Computed values

Ti substituting for Cr in a sheet of CrCl3 (1 in 8) was studied in PBE, where its CBM depth below vacuum equals 5.12 eV.
The (110) surface of diamond cubic Si in Fd-3m (9.6 Å film, hydrogen-capped) was studied in PBE, where its CBM depth below vacuum equals 3.64 eV.
In the lab, CdF2 (fluorite, Fm-3m) shows an electron affinity of 4 eV (single crystal, photoemission yield). Within PBE, a (111) slab of fluorite cadmium difluoride in Fm-3m (12.7 Å film) is found to have a CBM depth below vacuum of 5.20 eV.
Within SCAN, the (010) surface of In2AlP2As in Cm (8.2 Å film) is found to have a CBM depth below vacuum of 3.83 eV.
Within PBEsol, the (100) surface of Ag2Tl2AsCl in Pmn21 (4.6 Å film) is found to have a CBM depth below vacuum of 3.41 eV.
Within PBE+D3(BJ), a sheet of WMoS3Se in Cm (2 layers) (remark: doubtful) is found to have a CBM depth below vacuum of 4.50 eV.
Measurements on ZnS (zincblende, F-43m) find an electron affinity of 3.9 eV. Within HSE06@PBE, a (10-10) slab of 6H-zinc monosulfide (4.4 Å film) is found to have a CBM depth below vacuum of 3.97 eV.
A sheet of Ge2SSe in Pmc21 (2 layers) was studied in rVV10 (remark: doubtful), where its CBM depth below vacuum equals 3.54 eV.
As measured, CaSe (Fm-3m) has an electron affinity of 2.32 eV (temperature dependence of conductivity and thermionic emission). Within HSE06@PBE, a (001) slab of rocksalt calcium monoselenide in Fm-3m (17.9 Å film) is found to have a CBM depth below vacuum of 2.09 eV.
Within r2SCAN, a sheet of BiS3Sb in P21/m (1 layer) is found to have a CBM depth below vacuum of 5.05 eV.
Within PBEsol, a (11-20) slab of Al2InN4Sc in P3m1 (6.6 Å film) is found to have a CBM depth below vacuum of 3.36 eV.
The (11-20) surface of SrMg2Bi2 in P-3m1 (9.6 Å film) was studied in PBE, where its CBM depth below vacuum equals 3.32 eV.